compound; space group; case; method; remark; result; experiment
CaHF; No. 215; -; PET-OMat-S (machine-learned potential); -; mean atomic volume 14 Å³ per atom; -
RbSbV2O6; I-42m; -; WC; -; net magnetic moment μ 0.2 μB per atom; -
Lu₆Se₅; No. 12; -; HSE; -; mean atomic volume 23 Å³ per atom; -
AlAs; -; (001) in-plane biaxial strain of -1%; GFN1-xTB (tight binding); -; "energy difference ΔE with respect to the unstrained lattice 1.093 meV atom⁻¹; direction-averaged in-plane stress σ_ip (positive for tension) -0.824 GPa"; -
CrCo₂Te₄; No. 12; at the lattice parameters of CrRh₂Te₄; v2-sregTM; -; net magnetic moment μ 0.6 μB per atom; -
Fe₅Al₃; No. 229; (001) in-plane biaxial strain of +2%; HSE; -; theoretical E_g 0.0 eV; -
Mn2Au4Pd3; C2/m; on the lattice of Mn2Au4Cu3; r²SCAN; -; net magnetic moment μ 1.0 μB per atom; -
Ba₂RuFeO₆; No. 225; -1.5% uniaxial deformation along [111]; v2-sregTM; -; theoretical E_g 0.0 eV; -
Sc2BC2; I4/mmm; +1.5% biaxial strain in the (001) plane, other dimensions held; GGA-PBEsol; -; lowest ω_opt(Γ) (< 0 if imaginary) 206.1 cm^-1; -
SrZrO₃; No. 63; under 7.5 GPa; r²SCAN; -; CBM effective mass 0.62 m0; -
Sb₂SO₅; No. 8; under 5 GPa; HSE; -; theoretical E_g 3.1 eV; -
beta-acetonitrile (C₂H₃N); -; under 3 GPa; r²SCAN+D4; -; mean atomic volume 8 Å³ per atom; C2H3N (Cmc21) at ambient pressure: volume 10.74 Å³/atom (206 K, diffraction)
Mg₂ZnAs₂; No. 72; uniaxial [001] strain of +3%, laterally clamped; TM; -; "energy difference ΔE with respect to the unstrained lattice 4.650 meV atom⁻¹; applied uniaxial stress (σ > 0 for tension) 2.515 GPa"; -
Cs₂YbBrCl₃; No. 65; -; r²SCAN; -; mean atomic volume 36 Å³ per atom; -
C₄H₈CuN₂O₄; No. 14; under 6 GPa; MN15; -; net magnetic moment μ 0.1 μB per atom; -
C₂N₂S₃; No. 62; -; PET-OMat-S+D3(BJ) (machine-learned potential); doubtful: it relaxed to a cell whose proportions differ from the given one's by over 8%; mean atomic volume 19 Å³ per atom; volume 20.20 Å³/atom (diffraction)